First-principles data

compound & space group & case & functional & remark & result & observed \\
\hline
trigonal I6 K5 Na1 O18 & P3 & - & r2SCAN & - & crystallographic density D$_x$ 4.00 g/cm3; energy relative to the most stable decomposition products 12 meV/atom; cohesive energy of the solid 3.12 eV per atom & - \\
monoclinic Ce1 Ni1 O6 Sr2 & P2$_1$/c & - & r2SCAN+U & - & crystallographic density D$_x$ 5.97 g/cm3; energy relative to the most stable decomposition products 54 meV/atom & - \\
SnS grown at 200 °C and anion share 1 with Na and Pb doping concentrations of 10^19.46 and 10^19.4 cm⁻³ & - & - & VASP (PBEsol with hybrid band edges) & - & log₁₀ of the hole density in cm⁻³ 19.46; acceptor depth 0.00140 eV; log₁₀(solubility/cm⁻³) 19.28; supersaturation Δμ 0.0381 eV & - \\
AlGa$_2$InSb$_4$ at a strain of +2% & - & - & golden rule on k·p from HSE with spin-orbit coupling, exact exchange interpolated by composition & - & radiative coefficient B 1.12 10⁻¹⁰ cm³/s & - \\
Ga in the Si(001) surface at a strain of −1.5% and Br chemical potential Δμ = −0.55 eV & - & - & r2SCAN & - & surface energy γ 0.915 J m-2; chemical potential at which the surface clears -1.05 eV; average surface stress f 0.0148 N/m; distance in Δμ to the closest phase boundary 0.48 eV & - \\
4H-SnSe2 & P63mc & - & optB86b-vdW & - & heat of formation -0.3 eV per atom & SnSe2 (P-3m1): formation enthalpy = -121.34 kJ/mol, or -0.41919 eV/atom \\
cubic Hg3 O6 Te1 & Ia$\bar{3}$ & - & r2SCAN & - & net magnetic moment μ 0.0 μ_B/atom & - \\
monoclinic Al2 S1 Se1 & P2/m & (001)-oriented surface & band alignment in G0W0 (on r2SCAN's bands) & - & E$_{vac}$ − E$_{VBM}$ at the G0W0 level 6.63 eV; G0W0 electron affinity of the most stable surface 4.03 eV & - \\
tetragonal Al1 Ga1 Sb2 & P$\bar{4}$m2 & - & r2SCAN+rVV10 & - & net magnetic moment μ 0.0 μ_B/atom & - \\
Al/AlP stack on (110) silicon (AlP thickness: 2 atomic layers) & - & - & our DFT code (LDA) & - & n-type barrier height φ$_{Bn}$ 1.18 eV; log₁₀(midgap DOS) 13.42 per eV and cm²; work of separation W$_{sep}$ 2.09 J m-2 & - \\
monoclinic F7 Sn1 Y1 & P2$_1$/c & - & r2SCAN & - & depth of the in-gap state of the self-trapped hole 4.32 eV; self-trapped hole (STH) binding energy 1.95 eV & - \\
rhombohedral iridium trifluoride & R$\bar{3}$c & - & r2SCAN+rVV10 & - & heat of formation -1.5 eV per atom & formation enthalpy = -1013 kJ/mol for Ir2F6 (0 K) \\
HfO$_2$:Ti,Mg with a 3-fold V$_O$ beside both dopants (Δμ(O) = −4 eV) & - & - & VASP (PBEsol, Makov-Payne) & - & first-electron thermal trap depth below the CBM 0.922 eV; defect correlation energy U 0.538 eV; E$_b$ 2.29 eV & - \\
rhombohedral Al1 As1 Se1 Zn1 & R3m & - & a fit to the RPA's screening (on r2SCAN's bands) & - & inverse screening radius 1.20 Å⁻¹ & - \\
tin in +2%-strained Al$_{14}$Ga$_{34}$N$_{48}$ & - & - & HSE (32% exact exchange) & - & energy referenced to the fully relaxed bulk binaries 11 meV per cation & - \\
cubic Ge1 Tc2 W1 & Fm$\bar{3}$m & - & r2SCAN+rVV10 & - & crystallographic density D$_x$ 13.07 g/cm3; energy relative to the most stable decomposition products -16 meV/atom; cohesive energy of the solid 6.55 eV per atom; density of states at the Fermi energy 0.28 per eV per atom & - \\
CdBeSiSe4 & I-4 & - & r2SCAN & - & net magnetic moment μ 0.0 μ_B/atom & - \\
BaYAgTe3 & Cmcm & - & r2SCAN+rVV10 & - & net magnetic moment μ 0.0 μ_B/atom & - \\
tetragonal Bi1 La4 & I4/m & - & r2SCAN+rVV10 & - & cell volume per atom 33 Å³ per atom & - \\
monoclinic Mn1 O7 V2 & C2/m & - & r2SCAN+U & - & cell volume per atom 13 Å³ per atom & - \\
NbSeS & P63/mmc & (0001) surface & PBE & - & surface energy 0.0 J m-2 & - \\
monoclinic Ba5 Nb2 O10 & C2 & gap: HSE06, wavelength: 589, thickness: 500 & r2SCAN with independent particles and HSE06's gap, where absorption reaches 1 per μm & by direct transitions alone, 0.29 eV above the indirect gap & photon energy at α = 1 × 10⁴ cm⁻¹ 4.28 eV & - \\
tetragonal Li13 Mg1 O10 P1 & P$\bar{4}$ & - & r2SCAN & - & cell volume per atom 10 Å³ per atom & - \\
tetragonal gallium oxychloride & P4/nmm & - & HSE06+D3 & - & computed minimum direct band gap 2.62 eV; crystallographic density D$_x$ 4.46 g/cm3 & - \\
HgPo & Fm-3m & (311) surface & r2SCAN+rVV10 & - & electron work function 4.7 eV & - \\
Ba3Sc2O5Se & P4/mmm & - & r2SCAN & - & self-trapped hole (STH) binding energy 0.14 eV; depth of the in-gap state of the self-trapped hole 1.07 eV & - \\
monoclinic Ca2 La1 O6 Sb1 & P2$_1$/c & - & r2SCAN & - & net magnetic moment μ 0.0 μ_B/atom & - \\
monoclinic Mn(OH)$_2$·2H$_2$O & C2/m & - & r2SCAN+rVV10 & - & cell volume per atom 7 Å³ per atom & - \\
rhombohedral F6 Mg1 Pd1 & R$\bar{3}$ & - & r2SCAN & - & heat of formation -2.4 eV per atom & - \\
cubic Ba1 K1 Pt4 & F$\bar{4}$3m & - & PBE & - & crystallographic density D$_x$ 12.71 g/cm3; energy relative to the most stable decomposition products -62 meV/atom; cohesive energy of the solid 4.69 eV per atom; density of states at the Fermi energy 0.31 per eV per atom & - \\
ZnTe grown at 1000 °C and anion share 0.34 with As and In doping concentrations of 10^19.86 and 10^18.7 cm⁻³ & - & - & our DFT code (r2SCAN) & - & log₁₀ of the hole density in cm⁻³ 19.83; log10 of the compensating charge concentration in cm⁻³ 17.89; log₁₀(solubility/cm⁻³) 20.39; supersaturation Δμ -0.317 eV & - \\
orthorhombic Ba2 H1 Pt2 & Pmmn & - & r2SCAN & - & cell volume per atom 27 Å³ per atom & - \\